First-principles data

According to r2SCAN meta-GGA, Rb₂Hf₆C₃O₆ (P2₁/c, monoclinic) has an average volume per atom of 15.0 A^3/atom.
According to r2SCAN meta-GGA, Ba₇Sr₆Hg(O₂)₁₄ (P1̄, triclinic) has an average volume per atom of 15.8 A^3/atom.
According to r2SCAN+rVV10, Ca₁₅GeSe₆S₁₀ (Im3̄m, cubic) has an average volume per atom of 23.7 A^3/atom.
At the r2SCAN meta-GGA level, Ba₃BN₃ (P4/mmm, tetragonal) shows an average volume per atom of 21.1 A^3/atom.
According to r2SCAN+rVV10, ordered Cd₀.₅Zn₀.₅SnAs₂ (I4̄, tetragonal) has an average volume per atom of 26.4 A^3/atom.
At the r2SCAN meta-GGA level, lithium cobalt germanide (LiCo₆Ge₆) (P6/mmm, hexagonal) shows an average volume per atom of 12.6 A^3/atom. In experiments on it, the volume is 13.12 Å³/atom (diffraction).
At the r2SCAN meta-GGA level, KIr₆GeAs₃ (P6̄m2, hexagonal) shows an average volume per atom of 15.9 A^3/atom.
At the GGA-PBEsol level, Zr₁₁Ge₅O₃₂ (P4̄, tetragonal) shows an average volume per atom of 10.8 A^3/atom.
According to r2SCAN+U, yttrium tungsten molybdenum oxide (Y₅W₄Mo₂O₂₆) (P1, triclinic) has an average volume per atom of 14.6 A^3/atom.
At the r2SCAN meta-GGA level, MgNi₈Pt₁₉Ag₆Au₂ (P3̄m1, trigonal) shows an average volume per atom of 14.9 A^3/atom.
According to GGA-PBEsol, tantalum indium carbide (Ta₆In₃C₄) (P6̄m2, hexagonal) has an average volume per atom of 14.6 A^3/atom.
At the HSE06 hybrid DFT level, zinc blende MnSe shows an average volume per atom of 25.8 A^3/atom. In the lab, it shows a volume of 24.64 Å³/atom (diffraction).